Simulation summary

CSi5 (P-6m2), antimony-for-silicon substitution (SbSi) (site 5 of 5), on 1 of 30 sublattice sites / DFT (PBEsol) / ΔE_sub: 1.36 eV
molybdenum mononitride (MoN) (P63/mmc), oxygen-for-nitrogen substitution (ON), x_O = 6.25% / DFT (PBE) / unit cell dimension a: 2.858 Å / lattice parameter c: 11.44 Å / mean dopant–neighbour distance over the 6 closest atoms: 2.237 Å / ΔV/V (per-atom volumes): 0.387 %
Zn6S5Se (P3m1), neutral vacant zinc site (VZn) (site 2 of 6), pure-element reservoirs, 36-atom supercell / optB88-vdW (remark: doubtful: it includes the strain energy of another functional's geometry) / defect formation energy: 2.80 eV
TaSiC2 (P3m1), neutral vacant carbon site (VC) (next to 4 Ta), pure-element reservoirs, 32-atom supercell / DFT (PBE) / defect formation energy: 0.47 eV
Ta3CrSe8, sheet / DFT-LDA / vacuum work function: 5.01 eV
CdSnSb2 (P3m1) / DFT (PBEsol) / V/N: 34.4 Å³ per atom
TaB, (110) film, about 11 Å thick, with Hf for the outermost Ta / DFT (PBEsol) / vacuum work function: 3.79 eV
ordered Cs0.5Rb0.5O3Cl (R3m), selenium-for-chlorine substitution (SeCl) (site 2 of 2), on 1 of 6 sublattice sites / DFT (PBE) / total spin moment per cell: 1.002 μ_B / max. atomic spin moment m_s: 0.198 μ_B
Mg5In (P-62m), neutral In-on-Mg antisite (next to 2 In and 10 Mg), 36-atom cell, Mg-rich / PET-OMAD-S (machine-learned potential) / defect formation energy: 0.13 eV
ordered Hf0.75Ti0.25O2 (I-42m), neutral vacant oxygen site (VO) (4-fold site), 24-atom simulation cell / DFT-LDA / maximum host-atom displacement: 0.221 Å
La5Pb3 (P63/mcm), cadmium-for-lead substitution (CdPb), x_Cd = 16.7% / r2SCAN meta-GGA / electronic density of states near the Fermi level (within about 0.4 eV): 1.030 states/eV per atom
α-tin(1 1 0) (Fd-3m), H-passivated thin film, t = 9.5 Å / r2SCAN meta-GGA / conduction band minimum below the vacuum level: 3.87 eV
HfZrO2STe (P21) / DFT-LDA / V/N: 16.2 Å³ per atom
TaWS4 (P-6m2), antimony-for-tungsten substitution (SbW), on 1 of 4 sublattice sites / PBE+D3(BJ) (remark: doubtful) / electronic density of states near the Fermi level (within about 0.4 eV): 0.444 states/eV per atom
NiPd (R-3m), (11-20) surface, 5.3 Å film / DFT (PBE) / vacuum work function: 4.53 eV
ordered Zn2Sn0.5Si0.5O4 (I-4), lithium-for-zinc substitution (LiZn), on 1 of 8 sublattice sites / DFT (PBE) (remark: doubtful: it includes the strain energy of another functional's geometry) / ΔE_sub: 0.64 eV
ordered Sc0.4In0.2Al0.4N (R-3m), neutral vacant aluminum site (VAl), 40-atom simulation cell / DFT (PBE) / computed width of the largest electronic gap close to E_F: 1.539 eV / computed HOMO-LUMO energy gap ΔE_HL: 0.000 eV
B20 RuGe(0 0 1), 7.2 Å thick film / DFT (PBEsol) / average nearest-neighbour interatomic distance: 2.467 Å / z_max − z_min of the slab's atomic positions: 5.687 Å / minimum atomic pair distance r_min: 2.457 Å
molybdenum (Mo), (0 0 1) surface, 7.8 Å thick film / DFT (PBEsol) / specific surface energy: 3.67 J m-2; vs measured: Mo (bcc, Im-3m): mean surface energy = 2.2 J/m²
AuCu3Sn4 (C2/m) / PET-OMat-S (machine-learned potential) / bulk modulus K: 76 GPa
akimotoite (MgSiO3) (R-3), (10-11) surface, 8.0 Å film / DFT (PBE) / conduction band minimum below the vacuum level: 2.36 eV
ordered Sc0.6In0.4N(0 1 0) (Immm), 4.5 Å thick film / r2SCAN meta-GGA / specific surface energy: 1.12 J m-2
Pb2Sn4Se3Te3 (P2/m) / DFT (PBEsol) / V/N: 29.4 Å³ per atom
ordered Mg2Sn0.5Si0.5O4 (F-43m) / DFT (PBEsol) / density: 4.236 g/cm3 / average nearest-neighbour interatomic distance: 1.873 Å / unit cell dimension a: 8.356 Å / mean nearest-neighbour (NN) distance of tin for a coordination number of 4: 1.942 Å / mean nearest-neighbour (NN) distance of silicon for a coordination number of 4: 1.698 Å
HfZrCN (P4/mmm) / r2SCAN meta-GGA / unit cell dimension a: 3.268 Å / lattice parameter c: 4.608 Å
Ba3N (P63/mcm), lanthanum-for-barium substitution (LaBa), on 1 of 18 sublattice sites / BLYP / electronic density of states near the Fermi level (within about 0.4 eV): 0.724 states/eV per atom
Mg5Pb (P-62m), zinc-for-magnesium substitution (ZnMg) (next to 10 Mg and 2 Pb), on 1 of 30 sublattice sites / optB88-vdW (remark: doubtful: it includes the strain energy of another functional's geometry) / ΔE_sub: 0.12 eV
Sc2InN3(0 0 1) (Immm), 19.2 Å thick film / DFT (PBEsol) / computed smallest direct gap: 0.423 eV
K2PdC2 (P-3m1), neutral Pd vacancy, 30-atom cell / HSE06 hybrid DFT / computed width of the largest electronic gap close to E_F: 2.424 eV / computed HOMO-LUMO energy gap ΔE_HL: 2.424 eV; vs measured: K2PdC2 (P-3m1): optical gap = 2.55 eV (at the absorption edge's inflection point, at an unstated temperature, by diffuse reflectance, on a powder)
3R-molybdenum diselenide (R3m), two-dimensional crystal, 5-layer-thick film / PBE+D3(BJ) (remark: doubtful) / conduction band minimum below the vacuum level: 3.96 eV
HfNbC2 (P-6m2) / DFT (PBEsol) (remark: doubtful: it includes the strain energy of another functional's geometry) / formation enthalpy: -0.70 eV/atom
TaMo3S4Se4 (P3m1) / GFN1-xTB (tight binding) (remark: doubtful: it relaxed to a cell whose proportions differ from the given one's by over 8%) / electronic density of states near the Fermi level (within about 0.4 eV): 0.271 states/eV per atom